DFT results

[rev-vdW-DF2] Hf3Te2 in I4/mmm: DOS within ~0.2 eV of EF = 0.564 states/eV per atom
[LDA (VWN)] intermetallic CaIrGaZn in R3m, #160: DOS within ~0.2 eV of EF = 0.551 states/eV per atom, average Fermi velocity = 4.669 10⁵ m/s
[r2SCAN] intermetallic WRu in Pmma, #51: DOS within ~0.2 eV of EF = 0.997 states/eV per atom, average Fermi velocity = 3.911 10⁵ m/s, ħω_p (directional average) = 6.556 eV, orientation-averaged ρλ product = 6.177 10⁻¹⁶ Ω m²
[LDA (VWN)] intermetallic NiRh2Ga3 in P4/mmm, #123, in the IrRh2Ga3 lattice: DOS within ~0.2 eV of EF = 0.552 states/eV per atom
[SCAN] intermetallic MgZrZn in P4/nmm, #129: DOS within ~0.2 eV of EF = 0.546 states/eV per atom
[HSE12s] D03 Mn3Ga in Fm-3m, #225 (remark: not the ground state): DOS within ~0.2 eV of EF = 0.425 states/eV per atom, near-EF spin polarization = -57.50 %, maximum local spin moment = 4.489 μ_B; vs measured: Mn3Ga (D0_22, I4/mmm): ordered moment 3.29 μB (for Mn, 2b site, total magnitude, tilted 21 deg from c-axis, neutron diffraction)
[HSE06] ordered Hf0.5Ti0.25Zr0.25N in P2/m, #10, in the Hf2TiNbN4 lattice: DOS within ~0.2 eV of EF = 0.308 states/eV per atom
[HSE06] yttrium gold silicide YAu2Si2 in I4/mmm, #139, +6.75% [110]/[001] shear strain: DOS within ~0.2 eV of EF = 0.203 states/eV per atom, E(ε) − E(0) = 18.77 meV/atom, shear stress component = 4.812 GPa
[HSE06] BaGeN2 in P4/nmm, #129: DOS within ~0.2 eV of EF = 0.130 states/eV per atom, elastic stiffness coefficient c11 = 157.5 GPa, elastic stiffness coefficient c12 = 173.0 GPa, elastic stiffness coefficient c13 = 60.02 GPa, elastic stiffness coefficient c33 = 150.7 GPa, elastic stiffness coefficient c44 = 36.41 GPa
[rSCAN] intermetallic VRh in Pm-3m, #221: DOS within ~0.2 eV of EF = 1.161 states/eV per atom, average Fermi velocity = 3.231 10⁵ m/s, near-EF spin polarization = 78.00 %, maximum local spin moment = 1.579 μ_B
[GW (G₀W₀@PBEsol)] intermetallic RuAg in Pm-3m, #221: DOS within ~0.2 eV of EF = 1.407 states/eV per atom, average Fermi velocity = 3.630 10⁵ m/s
[PBEsol] intermetallic ZnPtAl5 in P4/mmm, #123: DOS within ~0.2 eV of EF = 0.390 states/eV per atom
[HSE06] intermetallic MnCoAl in P4/nmm, #129: DOS within ~0.2 eV of EF = 0.433 states/eV per atom, near-EF spin polarization = -47.17 %, maximum local spin moment = 4.106 μ_B
[r2SCAN] omega-Ti: DOS within ~0.2 eV of EF = 0.841 states/eV per atom, average Fermi velocity = 2.153 10⁵ m/s, ħω_p (directional average) = 2.755 eV, in-plane Drude plasma frequency = 2.718 eV, c-axis Drude plasma frequency = 2.828 eV, orientation-averaged ρλ product = 19.05 10⁻¹⁶ Ω m²; vs measured: Ti (P63/mmc): plasma energy 2.52 eV (Drude fit by eye to infrared optical constants)
[MS-B86bl] intermetallic PdPtAgGa in I4/mmm, #139: DOS within ~0.2 eV of EF = 0.264 states/eV per atom
[LDA+U+SOC] calcium silver antimonide CaAg4Sb2 in R-3m, #166: DOS within ~0.2 eV of EF = 0.176 states/eV per atom
[HSE06+D3(BJ)] HfTiSe4 in P2/m, at 4 GPa: DOS within ~0.2 eV of EF = 0.092 states/eV per atom
[r2SCAN+rVV10] CoTeI in Pmmn, #59: DOS within ~0.2 eV of EF = 0.339 states/eV per atom
[HSE06] niobium tungsten tin phosphide NbWSnP in Imm2, #44: DOS within ~0.2 eV of EF = 0.211 states/eV per atom, average Fermi velocity = 5.656 10⁵ m/s
[HSE03] intermetallic PdInSn in F-43m, #216: DOS within ~0.2 eV of EF = 0.310 states/eV per atom, average Fermi velocity = 11.81 10⁵ m/s, shear modulus (VRH average) = 28.64 GPa, polycrystalline Young's modulus (Hill) = 76.98 GPa, elastic stiffness coefficient c11 = 117.6 GPa, elastic stiffness coefficient c12 = 64.54 GPa
[PBEsol] intermetallic TiMn2 in I4/mmm, #139: DOS within ~0.2 eV of EF = 0.859 states/eV per atom, average Fermi velocity = 2.821 10⁵ m/s
[optB88-vdW+SOC] MnNiAl in P4/nmm: DOS within ~0.2 eV of EF = 0.857 states/eV per atom
[MS0] intermetallic Rh3Zn in Pm-3m, #221: DOS within ~0.2 eV of EF = 1.013 states/eV per atom, average Fermi velocity = 3.564 10⁵ m/s
[GAM] hafnium cobalt nickel silicide HfCoNiSi2 in I-4m2, #119: DOS within ~0.2 eV of EF = 0.598 states/eV per atom, near-EF spin polarization = 5.81 %, shear modulus (VRH average) = 116.4 GPa, polycrystalline Young's modulus (Hill) = 295.3 GPa, elastic stiffness coefficient c11 = 281.0 GPa, elastic stiffness coefficient c12 = 159.8 GPa
[HSE06] palladium phosphide Pd2P in Fm-3m, #225: DOS within ~0.2 eV of EF = 0.503 states/eV per atom, average Fermi velocity = 7.888 10⁵ m/s
[PBEsol] lanthanum gold zinc arsenide LaAuZnAs2 in P3m1, #156: DOS within ~0.2 eV of EF = 0.061 states/eV per atom
[PBEsol] intermetallic V2Au in C2/m, #12, -2.4% strain along the [001] axis, no transverse cell relaxation: DOS within ~0.2 eV of EF = 0.979 states/eV per atom, E(ε) − E(0) = 6.456 meV/atom, stress along the uniaxial loading direction (positive for tension) = -6.192 GPa
[MS2] GeSi6C in P-42m, #111: DOS within ~0.2 eV of EF = 0.020 states/eV per atom
[HSE06] Heusler Co2MnSb: DOS within ~0.2 eV of EF = 0.202 states/eV per atom, near-EF spin polarization = 44.10 %, maximum local spin moment = 3.870 μ_B
[LDA] intermetallic Ti3AuRh2 in P4/mmm, #123: DOS within ~0.2 eV of EF = 1.292 states/eV per atom, maximum local spin moment = 0.000 μ_B
[LDA] vanadium lead oxide VPbO2 in R-3m, #166, +2% uniaxial deformation along [11-20]: DOS within ~0.2 eV of EF = 0.909 states/eV per atom, average Fermi velocity = 2.280 10⁵ m/s, near-EF spin polarization = 87.97 %, maximum local spin moment = 1.488 μ_B
[LAK] MgPtPd2 in P4/mmm, +1% biaxial strain in the (001) plane: DOS within ~0.2 eV of EF = 0.885 states/eV per atom, average Fermi velocity = 3.880 10⁵ m/s